compound, space group, system, experimental value, functional, remark, result
In5AlAs6, P-4m2, at 6 GPa, -, MS2, -, average electron effective mass 0.05 m₀
Ga3AlN4, Pm, +1% biaxial strain in the (001) plane, "Ga3AlN4 (alloy, P63mc): band gap 3.95 eV (film, 106 nm, 300 K, spectroscopic ellipsometry)", PBE, -, calculated direct band gap 2.280 eV
rock-salt vanadium monocarbide, -, -, "shear modulus 157 GPa (298 K), Young's modulus 430 GPa (polycrystal, ultrasonic)", PBEsol, -, electronic DOS in a window of about ±0.2 eV centered on the Fermi energy 0.546 states/eV per atom; average electron speed at the Fermi level 4.791 10⁵ m/s; G_H 229.9 GPa; isotropic Young's modulus in the Voigt–Reuss–Hill (VRH) scheme 559.5 GPa; elastic stiffness c11 706.9 GPa; elastic stiffness c12 140.4 GPa
B1 potassium fluoride, -, -, -, r²SCAN+D3(BJ)-ATM, -, average electron effective mass 0.54 m₀
MoIrAgCu, P3m1, -, -, MACE-MPA-0 (machine-learned potential), -, average volume per atom 15 Å³ per atom
K2SeBr6, Fm-3m, +1% uniaxial strain along [111], unstrained K2SeBr6 (Fm-3m): volume 30.91 Å³/atom (diffraction), PBE, -, average volume per atom 34 Å³ per atom
lanthanum lutetium oxide (LaLuO3), P3m1, -, -, LDA (VWN), doubtful, directionally averaged hole effective mass (harmonic mean) 1.147 m₀
Cd2TeSe, P-4m2, -1.2% biaxial strain in the (110) plane, -, Stillinger-Weber (force field), -, "strain energy E_s 2.156 meV/atom; average in-plane normal stress (+ tensile, − compressive) -0.945 GPa"
SiGe, Cm, -, -, PBE, -, G_H 54.87 GPa; isotropic Young's modulus in the Voigt–Reuss–Hill (VRH) scheme 132.3 GPa
In6GaAlN8, Pm, -0.5% biaxial strain in the (001) plane, -, PBE, -, d_max from Al to its first coordination shell 2.042 Å; strain perpendicular to the (001) plane 0.323 %
ScB2N3, Cm, +0.5% biaxial strain in the (001) plane, -, SevenNet-0 (machine-learned potential), -, average volume per atom 9 Å³ per atom
Zr4S7Se, R3m, -, -, PET-MAD-S 1.6 (machine-learned potential), -, lowest ω_opt(Γ) (< 0 if imaginary) 61.52 cm^-1